DFT results

In substituting for Sn (site 1 of 2) in Sn2GeSi11 (Cm) (1 in 6) was studied in DFT-PBEsol (remark: doubtful), where its total magnetization of the cell equals 0.200 μ_B and its highest spin moment of any atom equals 0.021 μ_B. TlAsSe3 (P21) was studied in BEEF-vdW (remark: doubtful: it includes the strain energy of another functional's geometry), where its formation energy from the elements equals -0.2 eV atom⁻¹. V substituting for Hf in Hf2MoO6 (C2/m) (12.5% V) was studied in DFT-r2SCAN, where its lattice constant a equals 15.35 angstrom, its lattice parameter b equals 3.276 angstrom, its c equals 4.060 angstrom, its ⟨dNN⟩ (dopant site, 7-fold coordination) equals 2.119 angstrom and its volumetric strain based on volume per atom equals -1.519 %. Within DFT-HSE06, a substitutional Al impurity at the Sn site in SnCd₃Se₄ (No. 121) (substituted fraction x = 1/4) is found to have a substitution energy E_sub of -0.6 eV. The (100) surface of Zn2Cr3O8 (C2/m) (4.7 Å film) was studied in DFT-PBEsol, where its mean density of states in a window of roughly ±0.2 eV centred on EF equals 0.566 states/eV per atom, its spin polarisation in the vicinity of the Fermi level equals 100 % and its highest spin moment of any atom equals 1.795 μ_B. Within BLYP+U, a substitutional F impurity at the O site (site 2 of 4) in VZrO₄ (No. 12) (12.5% F doping) is found to have a total magnetization of the cell of 3 μ_B and a highest spin moment of any atom of 1.876 μ_B. Within DFT-PBEsol, the (100) surface of TlHF2 (I4/mcm) (14.6 Å film) is found to have an electron affinity χ of 3.4 eV. LT-PtTiGe was studied in HISS, where its volume per atom equals 17 Å^3/atom. NiCo₂Fe₃ (No. 99) was studied in PET-OMat-S (machine-learned potential) (remark: without LO-TO splitting), where its highest Γ-point phonon frequency equals 298 cm⁻¹. Within DFT-HSE06, tetragonal germanium phosphide(110) surface (7.5 Å thick film) is found to have a calculated energy gap of 0.0 eV. In experiments on bulk GeP (C2/m), the band gap is 0.9 eV. A substitutional Ni impurity at the Pt site in platinum monoboride (No. 166) (substituted fraction x = 1/14) was studied in DFT-r2SCAN (remark: doubtful), where its mean density of states in a window of roughly ±0.4 eV centred on EF equals 0.211 states/eV per atom. Within rMS-RPBEl, Al₂CuPd₂Y₃Mg (No. 38) is found to have a mean density of states in a window of roughly ±0.2 eV centred on EF of 0.606 states/eV per atom.